Calculated properties

Calculations on tellurium [Pm$\bar{3}$m] (+1.12% shear strain between [100] and [001]) with PW91+SOC yield a density of states within about 0.2 eV of the Fermi energy of 0.596 states/eV per atom, an average band velocity magnitude at E$_F$ of 13.88 10⁵ m/s, an E$_{strain}$ of -0.001 meV atom⁻¹ and a τ of 0.026 GPa.

With GGA-PBEsol, we obtain for copper metastannate [C2/m] a density of states within about 0.2 eV of the Fermi energy of 0.318 states/eV per atom, a spin polarization P close to the Fermi level of -99.66 % and a largest local spin magnetic moment μ$_{spin}$ of 0.604 μ_B.

With LAK, we obtain for GeHfSiZr [Pm] (+2% biaxial strain in the (001) plane) a density of states within about 0.2 eV of the Fermi energy of 0.286 states/eV per atom.

Calculations on Pd2GeSi [P21/m] with optB88-vdW yield a density of states within about 0.2 eV of the Fermi energy of 0.308 states/eV per atom.

Calculations on tricopper germanide [P$\bar{6}$m2] with LAK yield a density of states within about 0.2 eV of the Fermi energy of 0.266 states/eV per atom and an average band velocity magnitude at E$_F$ of 10.36 10⁵ m/s.

Calculations on HfZr [P$\bar{6}$m2] (at 1.5 GPa) with GGA-PBEsol yield a density of states within about 0.2 eV of the Fermi energy of 0.900 states/eV per atom and an average band velocity magnitude at E$_F$ of 3.045 10⁵ m/s.

With WC, we obtain for ZrNb2 [Fd-3m] a density of states within about 0.2 eV of the Fermi energy of 1.786 states/eV per atom.

With BLYP, we obtain for CRuTi [P$\bar{6}$2m] a density of states within about 0.2 eV of the Fermi energy of 0.633 states/eV per atom.

With WC, we obtain for Fe$_3$Sn [Fm$\bar{3}$m] a density of states within about 0.2 eV of the Fermi energy of 0.852 states/eV per atom, an average band velocity magnitude at E$_F$ of 3.306 10⁵ m/s, a spin polarization P close to the Fermi level of -31.61 % and a largest local spin magnetic moment μ$_{spin}$ of 2.535 μ_B. Experimentally, Fe3Sn (P63/mmc) has an ordered moment of 2.2 μB (for Fe, saturation magnetisation).

With revPBE, we obtain for IrMoPtW [Pmm2] a density of states within about 0.2 eV of the Fermi energy of 0.508 states/eV per atom and an average band velocity magnitude at E$_F$ of 5.308 10⁵ m/s.

Calculations on HfN$_2$Ti [P4/mmm] (-1.5% biaxial strain in the (001) plane) with LAK yield a density of states within about 0.2 eV of the Fermi energy of 0.410 states/eV per atom, an average band velocity magnitude at E$_F$ of 7.247 10⁵ m/s, an E$_{strain}$ of 10.03 meV atom⁻¹ and an average in-plane stress (σ$_{xx}$ + σ$_{yy}$)/2 (tensile > 0) of -10.22 GPa.

Calculations on Al$_2$CoRu [P4/mmm] (-1.5% uniaxial strain along [001]) with GGA-PBEsol yield a density of states within about 0.2 eV of the Fermi energy of 0.590 states/eV per atom, an average band velocity magnitude at E$_F$ of 3.732 10⁵ m/s, an E$_{strain}$ of 2.257 meV atom⁻¹ and a uniaxial stress σ (positive in tension) of -4.056 GPa.

Calculations on Cs4Ge3S3 [Fmm2] with r²SCAN (remark: doubtful) yield a density of states within about 0.2 eV of the Fermi energy of 0.263 states/eV per atom.

With DFT-LDA, we obtain for AlNaSi [P4/nmm] (+1.5% uniaxial strain along [001]) a density of states within about 0.2 eV of the Fermi energy of 0.150 states/eV per atom, an E$_{strain}$ of 0.943 meV atom⁻¹ and a uniaxial stress σ (positive in tension) of 0.921 GPa.

Calculations on CHfN$_3$Ti$_3$ [R3m] (+2% biaxial strain in the (0001) plane) with optB88-vdW yield a density of states within about 0.2 eV of the Fermi energy of 0.368 states/eV per atom, an E$_{strain}$ of 13.62 meV atom⁻¹ and an average in-plane stress (σ$_{xx}$ + σ$_{yy}$)/2 (tensile > 0) of 10.45 GPa.

Calculations on TaMoSSe3 [P3m1] with DFT-LDA yield a density of states within about 0.2 eV of the Fermi energy of 0.455 states/eV per atom.

With r²SCAN, we obtain for Ge$_2$MoSi$_2$Ti [F222] a density of states within about 0.2 eV of the Fermi energy of 0.388 states/eV per atom.

Calculations on Ta3V3GaGe [R3, #146] (external pressure of 5 GPa) with GGA-PBEsol yield a density of states within about 0.2 eV of the Fermi energy of 1.488 states/eV per atom.

With GGA-PBE, we obtain for LaPt2Si2 [P4/nmm] a density of states within about 0.2 eV of the Fermi energy of 0.523 states/eV per atom.

With vdW-DF-cx, we obtain for Hg$_3$Zr [Pm$\bar{3}$m] a density of states within about 0.2 eV of the Fermi energy of 0.856 states/eV per atom.

With revPBE, we obtain for B$_2$CoMnPt$_2$ [Cm] (+3.6% biaxial strain in the (001) plane) a density of states within about 0.2 eV of the Fermi energy of 0.728 states/eV per atom, a spin polarization P close to the Fermi level of -37.50 % and a largest local spin magnetic moment μ$_{spin}$ of 3.303 μ_B.

Calculations on hcp La [P63/mmc] with revPBE+D3(BJ) yield a density of states within about 0.2 eV of the Fermi energy of 1.770 states/eV per atom and an average band velocity magnitude at E$_F$ of 3.872 10⁵ m/s.

Calculations on CGeSnTa [P3m1] (at 12 GPa) with GGA-PBEsol yield a density of states within about 0.2 eV of the Fermi energy of 0.632 states/eV per atom.

With GGA-PBEsol, we obtain for B$_2$Co$_3$Pd [Fmm2] (-3% uniaxial strain along [001]) a density of states within about 0.2 eV of the Fermi energy of 1.141 states/eV per atom, a spin polarization P close to the Fermi level of -56.86 %, a largest local spin magnetic moment μ$_{spin}$ of 0.938 μ_B, an E$_{strain}$ of 7.219 meV atom⁻¹ and a uniaxial stress σ (positive in tension) of -8.723 GPa.